At the r²SCAN level, Rb6Si10O23 in Amm2 shows a calculated least direct gap of 5.22 eV.

According to r²SCAN, Ti3O3N2 in Cmcm has a calculated least direct gap of 1.95 eV.

According to r²SCAN, chalcopyrite MgP<sub>2</sub>Si in I-42d has a calculated least direct gap of 1.62 eV. In experiments on it, the band gap is 2.34 eV (chalcopyrite, UV-vis-NIR transmittance).

At the r2SCAN+U+rVV10 level, Br<sub>6</sub>CoSn in C2/c shows a calculated least direct gap of 2.22 eV and a calculated band gap with spin-orbit coupling of 2.06 eV.

At the r²SCAN level, CaCuO<sub>2</sub> in P4/mmm shows a calculated least direct gap of 1.02 eV.

At the r2SCAN+rVV10 level, Cu(ClO<sub>4</sub>)<sub>2</sub>·8H<sub>2</sub>O in P2<sub>1</sub>/c shows a calculated least direct gap of 1.61 eV.

At the r²SCAN level, O<sub>6</sub>RhSr<sub>4</sub> in R-3c shows a calculated least direct gap of 0.12 eV.

At the r2SCAN+U level, CrLaO3 in R-3c, rhombohedral shows a calculated least direct gap of 2.96 eV. As measured, CrLaO3 (Pnma) has a band gap of 3.21 eV (powder).

At the r²SCAN level, ordered Cd<sub>0.2</sub>Zn<sub>0.8</sub>Se in I-4m2 shows a calculated least direct gap of 1.59 eV. Experimentally, Cd0.2Zn0.8Se (alloy, zincblende, F-43m) has a band gap of 2.37 eV (film, 300 K, spectroscopic ellipsometry).

According to r2SCAN+rVV10, I<sub>2</sub>PuS<sub>2</sub> in C2/m has a calculated least direct gap of 0.69 eV and a calculated band gap with spin-orbit coupling of 0.59 eV.

At the r²SCAN level, calciborite (B<sub>2</sub>CaO<sub>4</sub>) in Pccn shows a calculated least direct gap of 6.74 eV.

According to r²SCAN, α-B<sub>2</sub>CaH<sub>8</sub> in Fddd has a calculated least direct gap of 5.38 eV.

At the r2SCAN+rVV10 level, Pa(PO4)F2 in Pmmn shows a calculated least direct gap of 3.58 eV and a calculated band gap with spin-orbit coupling of 3.48 eV.

At the r²SCAN level, ErAgSe2 in P212121 (remark: 4f levels left out) shows a calculated least direct gap of 1.59 eV.

According to r²SCAN, O<sub>6</sub>Sr<sub>2</sub>WZn in P2<sub>1</sub>/c has a calculated least direct gap of 3.61 eV and a calculated band gap with spin-orbit coupling of 3.33 eV.

According to r2SCAN+rVV10, orpiment (As<sub>2</sub>S<sub>3</sub>) has a calculated least direct gap of 2.35 eV. Experimentally, As2S3 (phase not stated) has a smallest direct gap of 2.8 eV (single crystal, absorption).